Calculated properties

CaMnSi in #129 | DFT (r2SCAN) | volume per atom 20.7 Å³ per atom; vs expt.: volume = 20.82 Å³/atom (diffraction)
BaGdFe2O5 in #123 | DFT (r2SCAN) | heat of formation -2.53 eV atom⁻¹
cubic perovskite SrCrO3 in Pm-3m | DFT (r2SCAN) | lattice mismatch strain on Ni(001) (best symmetry-preserving match) 8.7 % | MCIA on the nickel (001) substrate for mismatch up to 2% 163 Å² | lattice mismatch strain with Ni(001) for the best simple match that retains symmetry 8.7 % | in-plane strain for the best simple epitaxial match to the nickel (001) substrate 8.7 %
B20 MnGe | DFT (r2SCAN) | crystallographic density Dx 7.40 g/cm^3 | E_hull (compound itself excluded from the hull) 88 meV atom⁻¹ | E_coh 3.62 eV atom⁻¹ | DOS at the Fermi level 0.41 per eV per atom
Mn2Fe9Co9 in #123 | DFT (r2SCAN) | largest atom-resolved magnetic moment 3.34 Bohr magnetons | net magnetization 2.39 T | spin polarization ratio at the Fermi energy (absolute value) 33 % | energy of the lowest non-ferromagnetic order relative to the ferromagnetic state 84 meV per magnetic atom
MnCo in #221 | DFT (r2SCAN) | largest atom-resolved magnetic moment 3.02 Bohr magnetons | net magnetization 2.05 T | spin polarization ratio at the Fermi energy (absolute value) 85 % | energy of the lowest non-ferromagnetic order relative to the ferromagnetic state 78 meV per magnetic atom
NdMnSi in #129 | DFT (r2SCAN) | volume per atom 21.0 Å³ per atom
BaAl2O4 in #82 | DFT (r2SCAN) | volume per atom 15.9 Å³ per atom; vs expt.: BaAl2O4 (P6322): volume = 14.82 Å³/atom (diffraction)
MgCu2-type ScNi2 | DFT (r2SCAN) | volume per atom 13.4 Å³ per atom; vs expt.: volume = 13.72 Å³/atom (diffraction)
CrVO3 in #161 | r²SCAN+U (remark: the magnetic order is undecided) | largest atom-resolved magnetic moment 2.39 Bohr magnetons | net magnetization 0.00 T | energy of the lowest non-ferromagnetic order relative to the ferromagnetic state -29 meV per magnetic atom
hexagonal MnNiGa in #194 | DFT (r2SCAN) | largest atom-resolved magnetic moment 3.76 Bohr magnetons | net magnetization 1.19 T | spin polarization ratio at the Fermi energy (absolute value) 3 % | energy of the lowest non-ferromagnetic order relative to the ferromagnetic state 32 meV per magnetic atom
FeAlO3 in R3c | r²SCAN+U | crystallographic density Dx 4.68 g/cm^3 | E_hull (compound itself excluded from the hull) 27 meV atom⁻¹
Lu3Zn2P3O2 in #156 | DFT (r2SCAN) | heat of formation -1.95 eV atom⁻¹
SrZn(CO3)2 in #118 | DFT (LDA) | heat of formation -2.10 eV atom⁻¹
MnFe6PtN2 in #225 | DFT (r2SCAN) | volume per atom 11.3 Å³ per atom
CdI2-type CoBr2 | DFT (r2SCAN) | heat of formation -0.64 eV atom⁻¹; vs expt.: formation enthalpy = -220.9 kJ/mol (C6, 298 K)
CsLi2Cl3 in Immm | DFT (r2SCAN) | crystallographic density Dx 2.88 g/cm^3 | E_hull (compound itself excluded from the hull) 11 meV atom⁻¹ | E_coh 3.42 eV atom⁻¹
Mn5Ir2PtTe2 in #129, transition: Néel | PBE force theorem, mean field | mean-field T_N from force-theorem exchange parameters 1133 K
MnO in I-4m2 | DFT (r2SCAN) | heat of formation -1.91 eV atom⁻¹; vs expt.: MnO (cubic, Fm-3m): formation enthalpy = -1.996 eV/atom (298 K)
LiF in R-3m | DFT (r2SCAN) | magnetic moment per atom 0.00 μB/atom
B2 TiFe | DFT (r2SCAN) | crystallographic density Dx 6.79 g/cm^3 | E_hull (compound itself excluded from the hull) -49 meV atom⁻¹ | E_coh 4.90 eV atom⁻¹ | DOS at the Fermi level 0.19 per eV per atom; vs expt.: density = 6.5 g/cm³ (298 K, as-cast)
CaCoN in #131 | DFT (r2SCAN) | calculated smallest direct band-gap energy Eg,dir 0.19 eV
Mn2Ni3Ge in I4/mmm | DFT (r2SCAN) | largest atom-resolved magnetic moment 3.82 Bohr magnetons | net magnetization 1.50 T | spin polarization ratio at the Fermi energy (absolute value) 26 % | energy of the lowest non-ferromagnetic order relative to the ferromagnetic state 10 meV per magnetic atom
Sr2ZnO3 in #132 | DFT (r2SCAN) | heat of formation -2.19 eV atom⁻¹
Zn2NiCo2Se5 in #20 | DFT (r2SCAN) | in-plane strain for the best simple epitaxial match to the iron (001) substrate 2.2 %
MnMo2Cl6 in #131 | r²SCAN+U | volume per atom 25.1 Å³ per atom
Mg2NiCo2Se5 in #115 | DFT (r2SCAN) | crystallographic density Dx 4.52 g/cm^3 | E_hull (compound itself excluded from the hull) 56 meV atom⁻¹ | E_coh 3.74 eV atom⁻¹ | DOS at the Fermi level 0.18 per eV per atom
KCoO2 in #122 | r²SCAN+U | largest atom-resolved magnetic moment 2.74 Bohr magnetons | net magnetization 0.00 T | energy of the lowest non-ferromagnetic order relative to the ferromagnetic state -305 meV per magnetic atom
YZnPO in P63mc | DFT (r2SCAN) | heat of formation -2.08 eV atom⁻¹
BaLaO(BO3) in P-421m | DFT (r2SCAN) | lattice mismatch strain with Ge(001) for the best simple match that retains symmetry 2.9 %
LaMn2Si2 in #139 | DFT-PBE | crystallographic density Dx 5.92 g/cm^3 | E_hull (compound itself excluded from the hull) -18 meV atom⁻¹ | E_coh 4.76 eV atom⁻¹ | DOS at the Fermi level 0.66 per eV per atom
Lu2CBr in #194 | DFT (r2SCAN) | heat of formation -1.11 eV atom⁻¹